{"compound": "Mg6ZnAl", "space_group": "C2/m", "system": "Li substituting for Zn, 1 in 4", "method": "hybrid DFT (HSE06)", "DOS near E_F (about ±0.4 eV) [states/eV per atom]": 0.315}
{"compound": "Na₅HCl₂F₂", "space_group": "C2/m", "method": "SevenNet-0+D3(BJ) (machine-learned potential)", "arithmetic mean of the Voigt and Reuss shear moduli [GPa]": 19.58, "E_VRH [GPa]": 47.61, "Γ-point frequency of the computational cell's topmost phonon branch [cm⁻¹]": 736.4, "Poisson's ratio (Hill)": 0.216, "longitudinal sound speed in the polycrystalline material [km s⁻¹]": 4.868, "polycrystalline shear wave velocity [km s⁻¹]": 2.930}
{"compound": "wurtzite GaP", "space_group": "P63mc", "system": "Ni substituting for Ga, 1 in 18", "method": "DFT-PBEsol", "calculated max. energy gap near E_F [eV]": 0.936, "calculated E_gap (HOMO-LUMO) [eV]": 0.000, "measured": "GaP (wurtzite, P63mc): band gap 2.13 eV (nanostructure, 4 K)"}
{"compound": "Ca-Y-Ag-In compound CaYAgIn", "space_group": "F4̄3m", "system": "neutral Ag vacancy defect, 32-atom supercell", "method": "r2SCAN+D3(BJ)-ATM", "DOS near E_F (about ±0.4 eV) [states/eV per atom]": 0.510}